crystal & symmetry & system & lab value & method & cell volume per atom [A^3/atom] \\
\hline
ZnAlPSe & R3m & - & - & PBEsol & 21.2 \\
Pb1 Sn5 Te6 & C2/m & - & - & SG4 & 31.0 \\
Ag2 Ga1 Lu1 Se4 & I-4 & - & - & r²SCAN & 27.1 \\
Al1 Ga1 O3 & R3m & at 0.5 GPa & - & rev-vdW-DF2 & 10.3 \\
CsRbTeF6 & P3 & -0.5% biaxial strain in the (0001) plane & - & r²SCAN & 18.7 \\
Ag1 As2 Sb1 & I-42d & - & - & HSE06 & 27.4 \\
A15 Cr3Ge & - & biaxial ε∥ = -3%, (001) plane & - & SG4 & 11.2 \\
Rb2AsPSe6 & Imm2 & - & - & optB88-vdW & 31.8 \\
zinc blende cadmium monosulfide & F-43m & +2% [110] uniaxial strain & unstrained CdS (F-43m): volume 24.81 Å³/atom (diffraction) & PET-OMAD-S (machine-learned potential) & 24.9 \\
Ba1 N1 Sn1 Sr2 & P4/mmm & - & - & LDA & 28.0 \\
Au3In & Pmmn & +1.5% biaxial strain in the (001) plane & unstrained Au3In (Pmmn): volume 17.98 Å³/atom (diffraction) & HSE12s & 18.6 \\
Ga1 In3 S2 Se2 & Cm & - & - & LDA & 23.1 \\